KAu4In6 (P-6m2): calculated and measured properties

### Volume
| source | value | notes |
|---|---|---|
| PET-OMAD-S (machine-learned potential) | 22.76 Å³/atom | calculated |
| r²SCAN | 23.3 Å³/atom | calculated |
| LDA | 22.07 Å³/atom | calculated |
| LAK | 25.39 Å³/atom | calculated |
| GGA-PBEsol | 22.75 Å³/atom | calculated |
| expt. | 22.70 Å³/atom | 293 K, diffraction |

### Lattice constant c
| source | value | notes |
|---|---|---|
| r²SCAN | 4.389 Å | calculated |
| expt. | 4.441 Å | 293 K, diffraction |

### Lattice constant a
| source | value | notes |
|---|---|---|
| r²SCAN | 8.212 Å | calculated |
| expt. | 8.058 Å | 293 K, diffraction |